Computed values

vdW-DF2 gives tetragonal CrFe5Pd2 [I4/mmm] (remark: doubtful) a net magnetization of 0.9 μB/atom.
SOGGA11 predicts that a neutral Bi-site vacancy in monoclinic BiCsO2 [C2/c] (supercell of 32 atoms) has a total spin magnetic moment of the cell of 1 μB and a maximum local spin moment of 0.225 μB.
r²SCAN predicts that an Ir atom occupying a Co lattice site in hexagonal CoW [P63/mmc] (on 1 of 18 sublattice sites) has a ΔE_sub of -0.3 eV.
r²SCAN predicts that antiperovskite HNa3Te has an incompressibility of 26 GPa.
HISS predicts that a S atom occupying an O lattice site in orthorhombic AsCaOSc [Pmma] (on 1 of 8 sublattice sites) has a calculated maximum bandgap in the neighbourhood of the Fermi energy of 0.973 eV and a calculated occupied-unoccupied gap of 0.973 eV.
r²SCAN predicts that a neutral O vacancy (next to 1 Mo) in MoIn2SbO8 [Cmmm] (24-atom cell) (remark: not the ground state; doubtful: the result may have an error that comes from the set-up or the analysis) has an average outward displacement of the defect's nearest neighbors of 0.099 Å.
HSE06 gives a (11-20)-oriented surface of rhombohedral Ga5P2Sb3 [R3m] (6.2 Å thick film) an electron affinity of 4.5 eV.
r²SCAN predicts that a vanadium atom occupying a Ti lattice site (site 2 of 3) in trigonal Ge7Ti10 [P-31m] (on 1 of 20 sublattice sites) has a ΔE_sub of 0.4 eV.
HSE06 predicts that arsenopyrite-type RhP2 [P21/c] has a unit-cell edge length a of 5.715 Å, a unit cell dimension b of 5.774 Å, a lattice parameter c of 5.814 Å, a crystallographic density Dx of 6.191 g/cc, a nearest-neighbor distance averaged over all atoms of 2.236 Å and an angle between the a and c axes of the conventional cell of 112.8 °. When it is measured, a = 5.74, b = 5.79, c = 5.83 Å (powder, on the paper's own axes) and the density is 6.119 g/cm³ (x-ray).
PET-OMat-S (machine-learned potential) predicts that tetragonal B4HfNb5 [P4/m] has a S-wave velocity of the polycrystalline material of 4.184 km/s and a Debye temperature from elastic wave velocities of 584.9 K.
r²SCAN predicts that a neutral Si-site vacancy (site 6 of 6) in monoclinic C2Ge2Si3Sn [Pm] (pure-element reservoirs, 32-atom supercell) has a defect formation enthalpy ΔHf of 2.6 eV.
SOGGA predicts that a Bi atom occupying a Zr lattice site (next to 1 N and 3 O) in monoclinic N2O3Zr8 [C2/m] (on 1 of 16 sublattice sites) has a N(E) within ~0.4 eV of EF of 0.482 states/eV per atom.
HSE06 predicts that rhombohedral MgN2Ti [R-3m] has a calculated band gap Eg of 1.3 eV.
PET-MAD-S 1.6 (machine-learned potential) gives tetragonal Mo2Ta3W [P4/mmm] an average volume per atom of 17 Å³/atom.
MACE-MPA-0 (machine-learned potential) predicts that Rh substituting for Ir in CrFe4Ir [F-43m] (1 in 4) has a ΔE_sub of 0.2 eV.
r²SCAN predicts that a (110)-oriented surface of monoclinic Ag2AlLa8 [C2/m] (4.9 Å thick film) has a surface formation energy of 0.8 J/m2.